{"formula": "Li7AlSi", "sg": "P3m1", "xc": "GGA-PBE", "volume [Å³ per atom]": 15.8}
{"formula": "Br6FeNb", "sg": "P-31m", "xc": "PBE+U", "volume [Å³ per atom]": 37.5}
{"formula": "B2 MgY", "sg": "Pm-3m", "xc": "GGA-PBE", "volume [Å³ per atom]": 27.5, "lab value": "volume = 27.37 Å³/atom (diffraction)"}
{"formula": "FeMnPt2", "sg": "Pmmm", "xc": "GGA-PBE", "volume [Å³ per atom]": 14.3}